crystal; space group; case; expt.; method; atomic volume [A^3/atom]
SnO2; P6222; -; SnO2 (P42/mnm): volume 11.92 Å³/atom (diffraction); PET-OMat-S (machine-learned potential); 23
CaPbH4; P-6m2; -; -; LDA; 11
FeZn7Ge4O16; P-1; -; -; PBE+U; 12
anti-K2NiF4-type Ca4Sb2O; -; -2% biaxial strain in the (001) plane; unstrained Ca4Sb2O (I4/mmm): volume 25.53 Å³/atom (diffraction); r2SCAN; 25
In2GaAlO6; P-6m2; +3% uniaxial strain along [0001]; -; MACE-MPA-0 (machine-learned potential); 12
Sr2CrCoO6; P4/mmm; -; -; PBEsol; 11
Cu2PF; P-4m2; -; -; PBE; 15
HfNi3; R-3m; -; -; r2SCAN+rVV10; 12
Ta2Nb2AsP3; C2; -1% uniaxial strain along [010]; -; PET-MAD-S 1.6 (machine-learned potential); 16
AgCu5I6; Pm; -0.75% uniaxial strain along [010]; -; GFN1-xTB (tight binding); 31
Ca2SSe; P-6m2; -; -; SevenNet-0 (machine-learned potential); 31
ScAlP2; P3m1; -; -; LDA; 22
InGaPSb; Pmm2; -; -; PBEsol; 27
GeSi15; Amm2; -; -; GFN1-xTB (tight binding); 22
In2O3; P3121; -; In2O3 (R-3c): volume 12.61 Å³/atom (diffraction); PBEsol; 12
wurtzite BeSe; -; -; -; MACE-MPA-0 (machine-learned potential); 18
Ba3ZrTi2Se9; P4mm; +1.2% biaxial strain in the (100) plane; -; SevenNet-0 (machine-learned potential); 28
AlTaO4; Pnc2; -; AlTaO4 (C2/m): volume 11.73 Å³/atom (diffraction); PBEsol; 10
Sc4InAlN6; C2/m; -; -; PBE; 11
Pd2CuBi; P-6m2; -; -; PBEsol; 19
SnGe3; P3m1; +1% biaxial strain in the (11-20) plane; -; vdW-DF-cx; 27
InAl5P2As4; Pmm2; -2.4% biaxial strain in the (010) plane; -; GFN1-xTB (tight binding); 22
NbTi5C2N2; C2; -; -; r2SCAN; 12
Ge2SnSiO8; Immm; -; -; PBEsol; 10
MnRuAs; P-62m; +1.5% biaxial strain in the (0001) plane; unstrained MnRuAs (P-62m): volume 14.76 Å³/atom (diffraction); LAK; 15
SiTi; I-4m2; -; -; LAK; 16
Sc5InN6; P2/m; -; -; PET-MAD-S 1.6 (machine-learned potential); 12
Be5ZnO6; Cm; +2% biaxial strain in the (001) plane; -; SevenNet-0+D3(BJ) (machine-learned potential); 8
wurtzite InSb; -; started as wurtzite; InSb (F-43m): volume 33.98 Å³/atom (diffraction); PBEsol; 35
B2 ZrRu; Pm-3m; at 5 GPa; ZrRu (Pm-3m) at ambient pressure: volume 17.21 Å³/atom (diffraction); revPBE; 17
Mg2YSbO2; I4/mmm; at 4 GPa; -; r2SCAN; 16
SnSi3C2Ge2; Pm; -; -; GFN1-xTB (tight binding); 17